Calculated properties

PET-OMat-S (machine-learned potential) predicts that cubic double perovskite strontium gallium tantalate (+1% biaxial strain in the (110) plane) (remark: without LO-TO splitting) has an ω_max(Γ) of 818 cm-1.
DFT (PBEsol) predicts that Ga7P6As [No. 8] has a ρ of 4.343 g/cm^3, a mean distance to the closest neighbouring atom of 2.359 Å, an a-axis length of 16.84 Å, a b-axis lattice constant of 3.870 Å, a lattice parameter c of 9.470 Å and a conventional-cell β of 112.0 °.
hybrid DFT (HSE06) gives Sr4GeBr4 [P-43m] a theoretical energy gap of 0.60 eV.
DFT (r2SCAN) gives TaTi2Al6 [No. 21] (at 20 GPa) a largest Ta–ligand distance in the first coordination shell of 2.747 Å and a relative change in volume ΔV/V_0 of -12.66 %.
r2SCAN+rVV10 predicts that Zr3Pb3C4Ge2 [No. 156] has a density of states within about 0.4 eV of the Fermi energy of 0.358 states/eV per atom.
DFT (PBE) gives ZrO2 [P42/nmc] a mean atomic volume of 11.4 A^3/atom. As measured, it has a volume of 11.16 Å³/atom (diffraction).
DFT (PBE) gives a sheet of GeBiSbSe4 (+2.4% biaxial strain in its plane) a theoretical energy gap of 0.00 eV.
DFT (PBEsol) gives wurtzite AlN [P63mc] (on the lattice of GaN) a bulk modulus B of 144 GPa. When unstrained AlN (wurtzite, P63mc) is measured, the bulk modulus is 210 GPa (300 K, adiabatic, derived from single-crystal stiffnesses).
vdW-DF-C09 predicts that CaAl2Si2 [No. 164] has a mean atomic volume of 20.8 A^3/atom. Experimentally, it has a volume of 21.11 Å³/atom (diffraction).
rev-vdW-DF2 gives MnZnBr4 [No. 10] a total magnetic moment per atom of 0.83 μ_B/atom.
vdW-DF-cx gives wurtzite beryllium telluride [No. 186] (+0.75% biaxial strain in the (0001) plane) a strain energy per atom of 1.772 meV/atom and an average in-plane stress (tensile positive) of 1.692 GPa.
DFT (PBE) predicts that SnGePb6 [No. 111] (at 6 GPa) has a theoretical energy gap of 0.00 eV.
DFT (PBE) predicts that ZnTe (zinc telluride) (at 4 GPa) (remark: without LO-TO splitting) has an ω_max(Γ) of 192 cm-1. When ZnTe (zinc blende, F-43m) at ambient pressure is measured, the highest zone-centre phonon is 177 cm⁻¹ (single crystal, 300 K, off-resonance Raman).
DFT (PBEsol) gives SiGe5N8 [No. 6] (-3% biaxial strain in the (010) plane, other dimensions held) a conduction-band effective mass of 0.33 m_e.
PET-MAD-S 1.6 (machine-learned potential) gives MoSiC2 [No. 156] a c44 of 63.45 GPa, a Poisson's ratio (Hill) of 0.313, a longitudinal wave velocity of the polycrystalline aggregate of 7.938 km s⁻¹, a speed of sound (shear waves, polycrystal) of 4.142 km s⁻¹ and a Θ_D (elastic) of 609.8 K.
DFT (PBE) predicts that AlVO4 (aluminium vanadate) [No. 65] has a frequency of the lowest Γ-point optical mode (negative values denote imaginary frequencies) of -395.3 cm-1.
TPSS predicts that Al4PAs3 [Pm] has an enthalpy of formation of -0.52 eV/atom.
r2SCAN+SOC predicts that InGaAsBi [R3m] has a c44 of 20.82 GPa, a Poisson's ratio (Hill) of 0.282, a longitudinal wave velocity of the polycrystalline aggregate of 3.500 km s⁻¹, a speed of sound (shear waves, polycrystal) of 1.927 km s⁻¹ and a Θ_D (elastic) of 205.2 K.
DFT (r2SCAN) gives EuGaO3 [No. 12] (+1.6% uniaxial strain along [100]) a theoretical energy gap of 0.40 eV.
DFT-LDA gives Al3P2As [No. 156] (+0.75% uniaxial strain along [0001]) a theoretical smallest valence-to-conduction band gap at the same k-point of 2.432 eV.
optB88-vdW gives α-stannous oxide [No. 129] a c44 of 20.95 GPa and a Poisson's ratio (Hill) of 0.263.
SCAN gives Hf2ZrNbO8 [No. 121] (remark: doubtful) a density of states within about 0.4 eV of the Fermi energy of 0.319 states/eV per atom.
PET-OMat-S (machine-learned potential) gives alpha-PbO2-type stannic oxide [No. 60] (-0.75% uniaxial strain along [100]) a mean atomic volume of 12.3 A^3/atom. Measurements on unstrained SnO2 (P42/mnm) find a volume of 11.92 Å³/atom (diffraction).
SevenNet-l3i5 (machine-learned potential) gives InGaO3 [No. 221] a mean atomic volume of 11.4 A^3/atom. Measurements on InGaO3 (P63/mmc) find a volume of 11.42 Å³/atom (diffraction).
PET-OMAD-S (machine-learned potential) gives Hf2Rh [No. 140] (+2% biaxial strain in the (100) plane, other dimensions held) a strain energy per atom of 11.44 meV/atom and an average in-plane stress (tensile positive) of 4.735 GPa.
DFT (PBE) predicts that BaSrSnPbO6 [No. 25] has a mean atomic volume of 15.2 A^3/atom.
DFT (r2SCAN) gives RbMnTe2 [No. 119] (+3% biaxial strain in the (001) plane) a total magnetic moment per atom of 1.00 μ_B/atom.
DFT (PBE) predicts that zincblende zinc sulphide [No. 216] (remark: without LO-TO splitting) has an ω_max(Γ) of 263 cm-1. Measurements on ZnS (F-43m) find a highest zone-centre phonon of 276.9 cm⁻¹ (inelastic neutron scattering at room temperature).
Stillinger-Weber (force field) predicts that CdHgS2 [P3m1] (+1% uniaxial strain along [11-20]) has a mean atomic volume of 25.1 A^3/atom.
hybrid DFT (HSE06) predicts that FeNbS2Se2 [P-6m2] has a maximum atom-resolved spin moment of 2.819 μB.
DFT (PBE) gives Ta (tantalum metal) [No. 225] a mean atomic volume of 18.8 A^3/atom. As measured, Ta (P-421m) has a volume of 18.41 Å³/atom (diffraction).
HSEsol predicts that Zn2SSe [No. 8] has a theoretical energy gap of 2.55 eV.